1. ω-titanium: r2SCAN incompressibility 121 GPa [lab value: bulk modulus 111 GPa (polycrystal, resonant ultrasound)]